{"formula": "GaAs:Cd ([Cd] = 1.3×10¹⁴ cm⁻³, ε = +0.315%)", "xc": "effective-mass theory with HSE06 parameters and dopant level", "E_B [meV]": 26.6, "RMS radius [nm]": 3.68}
{"formula": "(111) LuRu surface", "sg": "#221", "xc": "PBE", "surface energy γ [J m-2]": 1.77}
{"formula": "ScAl3C3", "sg": "P63/mmc", "case": "(10-12) surface", "xc": "r²SCAN", "valence band maximum below the vacuum level [eV]": 4.46}
{"formula": "KAs4O6I", "sg": "#191", "xc": "vdW-DF3-opt2", "mean atomic volume [A^3/atom]": 18.4, "experiment": "volume = 18.45 Å³/atom (diffraction)"}
{"formula": "NaCl-type GdP", "xc": "r²SCAN", "formation energy [eV atom⁻¹]": -1.79}
{"formula": "Zn3BeTe4", "sg": "I-42m", "xc": "HSE06", "computed minimum direct band gap [eV]": 2.67, "density ρ [g/cm³]": 5.46}
{"formula": "1T-TiSeS", "xc": "rev-vdW-DF2", "net spin moment [μB per atom]": 0.00}
{"formula": "SiMe(tBu)(NMe2)2, 200 °C", "xc": "Our DFT code (PBE-D3)", "transition state energy E_TS on the oxide surface [eV]": 0.44, "reaction energy on the oxide surface [eV]": -0.80, "log10 of the selectivity toward oxide": 8.67}
{"formula": "NaBaBO3", "sg": "#12", "xc": "r²SCAN", "mean atomic volume [A^3/atom]": 13.5, "experiment": "volume = 13.51 Å³/atom (diffraction)"}
{"formula": "Gd2CI2", "sg": "#164", "xc": "r2SCAN+rVV10", "remark": "the magnetic order is undecided", "net spin moment [μB per atom]": 0.00}
{"formula": "SnSe, doped with 10^20 cm⁻³ Na, grown at 610 °C with anion share 1", "xc": "Our DFT code (r2SCAN)", "log10 p (cm^-3)": 20.31, "log10 of the compensating charge density in e/cm³": 15.53, "dopant chemical potential relative to saturation [eV]": -0.182}
{"formula": "Pd6Ge2P", "sg": "#189", "xc": "r²SCAN", "formation energy [eV atom⁻¹]": -0.52}
{"formula": "ZrAs2O7", "sg": "P212121", "xc": "r²SCAN", "density ρ [g/cm³]": 3.53, "E_hull (compound itself excluded from the hull) [meV per atom]": 30, "cohesive energy (E_coh) [eV atom⁻¹]": 5.15}
{"formula": "LiGaSnO4", "sg": "#91", "xc": "r2SCAN+rVV10", "density ρ [g/cm³]": 5.76, "E_hull (compound itself excluded from the hull) [meV per atom]": 35, "cohesive energy (E_coh) [eV atom⁻¹]": 4.88}
{"formula": "KBCl4", "sg": "#4", "xc": "r2SCAN+rVV10", "energy gain upon hole self-trapping [eV]": 0.80, "energy of the self-trapped hole level above the valence band maximum [eV]": 2.32}
{"formula": "SnO2 grown in a hydrogen ambient (10^−0.5 bar, 1000 °C, anion share 0.9) with In at a doping level of 10^18.3 cm⁻³ and given a post-growth anneal at 800 °C", "xc": "VASP (PBEsol with hybrid band edges)", "remark": "hydrogen from H2 or its compound with the anion, whichever gives it the lower chemical potential", "acceptor energy level [eV]": 0.237}
{"formula": "MgTiO2", "sg": "P63/mmc", "xc": "r²SCAN", "density ρ [g/cm³]": 4.63, "E_hull (compound itself excluded from the hull) [meV per atom]": 53, "cohesive energy (E_coh) [eV atom⁻¹]": 5.85}
{"formula": "(10-10) Rh3TlB2 surface", "sg": "#187", "xc": "r2SCAN+rVV10", "surface energy γ [J m-2]": 1.88}
{"formula": "GaIn3As2P2 with −1.2% applied strain", "xc": "PBEsol", "mixing enthalpy ΔH_mix relative to the binaries [meV per atom]": 31.2}
{"formula": "AlSb containing 10^19.5 Be atoms/cm³, grown at 900 °C and anion richness 1 (0 = anion-poor, 1 = anion-rich)", "xc": "VASP (PBEsol with hybrid band edges)", "log10 p (cm^-3)": 19.47, "dopant chemical potential relative to saturation [eV]": -0.0570}
{"formula": "GaP, doped with 10^18.95 cm⁻³ Be, grown at 1000 °C with anion share 0.45", "xc": "VASP (PBEsol)", "remark": "in holes, at the solubility limit", "log10 of the doping limit in cm⁻³": 20.49}
{"formula": "β-TeO2", "sg": "Pbca", "xc": "r2SCAN+D4", "formation energy [eV atom⁻¹]": -1.10, "experiment": "formation enthalpy = -323 kJ/mol (orthorhombic)"}
{"formula": "Mg7(HPO4)4(PO4)2", "sg": "#2", "xc": "r²SCAN", "density ρ [g/cm³]": 2.97, "E_hull (compound itself excluded from the hull) [meV per atom]": -8, "cohesive energy (E_coh) [eV atom⁻¹]": 5.24}
{"formula": "Mn4Cu3As4", "sg": "#121", "xc": "r²SCAN", "formation energy [eV atom⁻¹]": -0.30}
{"formula": "NiCu2Al4", "sg": "#166", "xc": "r²SCAN", "formation energy [eV atom⁻¹]": -0.34}
{"formula": "AlWO4F", "sg": "C2/c", "xc": "HSE06", "computed band gap [eV]": 5.96}
{"formula": "Ta4N5", "sg": "#87", "xc": "r²SCAN", "mean surface energy of the equilibrium morphology [J m-2]": 1.60, "area fraction of the dominant facet family in the Wulff shape [%]": 60, "equilibrium morphology flatness": 1.02, "elongation of the crystal's equilibrium form": 1, "degree of sphericity of the equilibrium crystal habit": 0.83, "formation energy of a 5 nm nanoparticle [eV atom⁻¹]": -1.108}
{"formula": "CaTaAs2F13", "sg": "P1", "xc": "r²SCAN", "mean atomic volume [A^3/atom]": 16.6}
{"formula": "BiTaO4", "sg": "#2", "xc": "r²SCAN", "remark": "no self-trapped carrier was found", "self-trapping energy E_ST for electrons [eV]": 0.00}
{"formula": "(001) Ta7Mo2Hg surface", "sg": "#129", "xc": "r2SCAN+rVV10", "surface energy γ [J m-2]": 0.97}
{"formula": "HfO2: monoclinic HfO2 with 4 O added, structure a8d930", "xc": "Our DFT code (PBEsol)", "E − E_start [eV]": 0.85}
{"formula": "(201) NbRuB surface", "sg": "#51", "xc": "r²SCAN", "surface energy γ [J m-2]": 2.99}